Calculated properties

r2SCAN run on TaCoRh2 (space group P4/mmm) finished: calculated band-gap energy = 0.0 eV
PBEsol run on Br₂CaH₄O₂ (space group C2/m, #12) finished: E_form = -1.5 eV/atom
PET-OMat-S (machine-learned potential) run on ordered ZrTe₀.₇₅Se₀.₂₅ (space group C2, #5) finished: B0 = 103 GPa
PET-MAD-S 1.6 (machine-learned potential) run on Au₂K₂Te₄Th (space group C2/m, #12) (remark: without LO-TO splitting) finished: highest-frequency Γ mode without LO–TO splitting = 156 cm^-1
MACE-MPA-0 (machine-learned potential) run on VMoAs2 (space group P-3m1) finished: average volume per atom = 16 A^3/atom
HSE06 run on CoNPdPt₂ (space group P4/mmm, #123), at the lattice parameters of CoPdNi₂N (remark: without LO-TO splitting) finished: highest-frequency Γ mode without LO–TO splitting = 722 cm^-1
HSE06 run on D022 MoNi₃ (space group I4/mmm, #139) finished: electronic density of states near the Fermi level (within about 0.2 eV) = 0.540 states/eV per atom, ⟨vF⟩ = 4.376 10⁵ m/s
LDA run on tetragonal LaNbO₄ finished: calculated direct band gap = 4.293 eV; vs lab value: LaNbO4 (monoclinic fergusonite, C2/c): band gap = 4.35 eV (powder, UV-vis diffuse reflectance)
PBEsol run on BaLa₃N₃O₃Sr₂ (space group Cm, #8) (remark: doubtful: it relaxed to a cell whose proportions differ from the given one's by over 8%) finished: mh* (harmonic average over directions) = 1.168 m₀, shear modulus (VRH average) = 33.11 GPa, Young's modulus (Voigt–Reuss–Hill average) = 89.44 GPa, frequency of the highest optical mode at Γ in the computed cell = 454.9 cm^-1, ΔH_mix relative to BaLaNO (R3m) and SrLaNO (R3m) = 2.980 meV per atom, VRH Poisson's ratio = 0.350
LDA run on O₆ScTaZr (space group P4₂nm, #102) finished: calculated direct band gap = 3.361 eV
rSCAN run on In3BN2P2 (space group Pm), on the lattice of Ga3BN2P2 finished: electronic density of states near the Fermi level (within about 0.2 eV) = 0.045 states/eV per atom
PBEsol run on Al₃AsPSb (space group C222, #21), -1% axial strain in the [010] direction (remark: without LO-TO splitting) finished: highest-frequency Γ mode without LO–TO splitting = 396 cm^-1
r2SCAN+rVV10 run on kesterite-type Cu₂SiTe₄Zn finished: calculated direct band gap = 0.905 eV; vs lab value: Cu2SiTe4Zn (stannite, I-42m): band gap = 1.47 eV (300 K, direct)
optB88-vdW run on HfNb2N (space group P4/nmm) finished: electronic density of states near the Fermi level (within about 0.2 eV) = 0.835 states/eV per atom
PET-OMat-S+D3(BJ) (machine-learned potential) run on trirutile-type MgO₆Ta₂ finished: average volume per atom = 12 A^3/atom; vs lab value: volume = 11.38 Å³/atom (diffraction)
DSH run on O₂SSc₂ (space group P3̄m1, #164) finished: calculated band-gap energy = 3.9 eV
r2SCAN+D3(BJ)-ATM run on OSc₆ (space group P3̄1m, #162), -3% axial strain in the [0001] direction finished: average volume per atom = 20 A^3/atom
PBEsol run on Ti2NbMoN2 (space group Imm2), on the lattice of Ti2VMoN2 finished: electronic density of states near the Fermi level (within about 0.2 eV) = 0.550 states/eV per atom, unscreened plasma energy averaged over polarisation directions = 3.067 eV, direction-averaged ρλ = 16.40 10⁻¹⁶ Ω m²
revPBE0 run on ordered Cd₀.₂₅Zn₀.₇₅S₀.₇₅Te₀.₂₅ (space group Cm, #8), +1.5% axial strain in the [100] direction (remark: without LO-TO splitting) finished: highest-frequency Γ mode without LO–TO splitting = 294 cm^-1
r2SCAN run on CSY₂ (space group R3m, #160), under biaxial strain of -2.25% in the (112̄0) plane finished: calculated band-gap energy = 0.6 eV
PET-OMat-S (machine-learned potential) run on Cu₂FeO₆Sr₃ (space group C2/m, #12), at the lattice parameters of Ca₃FeCu₂O₆ (remark: without LO-TO splitting) finished: highest-frequency Γ mode without LO–TO splitting = 577 cm^-1
PBEsol run on KLi2PO3S (space group Cm) finished: E_form = -2.0 eV/atom
r2SCAN run on F₄Se₃TeY₄ (space group Cm, #8) finished: E_form = -3.1 eV/atom
HSE06 run on Cs2SrCdCl6 (space group Fm-3m), -0.8% biaxial strain in the (110) plane finished: calculated band-gap energy = 5.6 eV
RS-DDH run on ordered Ga₀.₂₅Al₀.₇₅N (space group P4̄3m, #215), under biaxial strain of +1.5% in the (001) plane finished: calculated direct band gap = 4.827 eV; vs lab value: Ga0.25Al0.75N (alloy, P63mc): band gap = 5.2 eV (film, doped, 295 K, photoluminescence)
HSE06 run on CSi₂Ti₆ (space group P6̄2m, #189) finished: lowest optical phonon frequency at Γ (imaginary shown as negative) = 203.5 cm^-1
PBEsol run on AuCl₄Li₃ (space group R3m, #160) (remark: doubtful) finished: mh* (harmonic average over directions) = 3.424 m₀
HSEsol run on ScVO4 (space group Cmcm) finished: calculated band-gap energy = 4.5 eV; vs lab value: ScVO4 (I41/amd): optical gap = 3.49 eV (77 K, lowest band of the luminescence excitation spectrum)
PBEsol run on antiperovskite BiMg₃N, at 5 gigapascals finished: lowest optical phonon frequency at Γ (imaginary shown as negative) = 155.2 cm^-1, average lattice thermal conductivity at room temperature = 8.472 W/(m K), κl,avg (300 K, no isotope scattering) = 8.695 W/(m K)
WC run on Ge₆Ta₂V (space group C222, #21) finished: electronic density of states near the Fermi level (within about 0.2 eV) = 0.455 states/eV per atom
LDA run on half-Heusler GePtTi (space group F4̄3m, #216), +2% strain along the [001] axis, no transverse cell relaxation (remark: without LO-TO splitting) finished: highest-frequency Γ mode without LO–TO splitting = 243 cm^-1
LAK run on TiW₅ (space group P3̄m1, #164) finished: electronic density of states near the Fermi level (within about 0.2 eV) = 0.642 states/eV per atom